Calculated properties

SrCaGaPN4 (I-4), Si on P's site; r2SCAN, against HSE06's band edges; acceptor level above the VBM: 0.73 eV; min(E_T − E_V, E_C − E_T) for the deepest defect level: 0.73 eV
RhAcAsO(102) surface (P4/nmm); RPBE; RPBE-calculated hydrogen adsorption energy ΔE_H*: 0.00 eV
Al2GaSc3ZnO10 (P21/c); r²SCAN; elongation of the Wulff shape: 1.13; equilibrium crystal shape (ECS) flatness: 2.74; largest {hkl} Wulff area fraction: 61 %; surface energy weighted by Wulff facet area fractions: 0.71 J m⁻²; energy of formation of a 5 nm nanocrystal: -3.086 eV atom⁻¹; ECS sphericity: 0.72
Ga2BeGeAs4 (I-42m); G₀W₀@r2SCAN (with r2SCAN's spin-orbit coupling added); calculated spin-orbit-corrected G0W0 minimum direct gap: 1.77 eV; calculated difference between the direct and fundamental band gaps (G0W0+SOC): 0.31 eV
Al2Sr2Li8Sb2Se5 (R-3m); r²SCAN; volume: 23 Å3/atom
Bi3KO3SIF(107) surface (P21/m); r2SCAN+rVV10 (remark: perhaps lowered by a distortion); E_surf: 0.6 J m⁻²
Al10Ga4Sr12O32Te (I-4), point defect Na_{Sr}; r2SCAN, against HSE06's band edges; acceptor level above the VBM: 1.08 eV; min(E_T − E_V, E_C − E_T) for the deepest defect level: 1.08 eV
HgBaSe2 (Pca21); r2SCANh; volume: 32 Å3/atom; vs measured: HgBaSe2 (Pmc21): volume = 30.76 Å³/atom (153 K, diffraction)
YGdRb2O4 (P2/m); r2SCAN+rVV10; volume: 17 Å3/atom
Ni2TbP (Pnma); r²SCAN; formation energy: -0.9 eV atom⁻¹
Zr2PdZn11Ba12S28 (Fmm2); r²SCAN; high-frequency dielectric constant ε_∞ (r2SCAN): 5.79
Zn3Ge5Re4O6N10 (Cm); r²SCAN; calculated smallest direct band-gap energy E_g,dir: 2.09 eV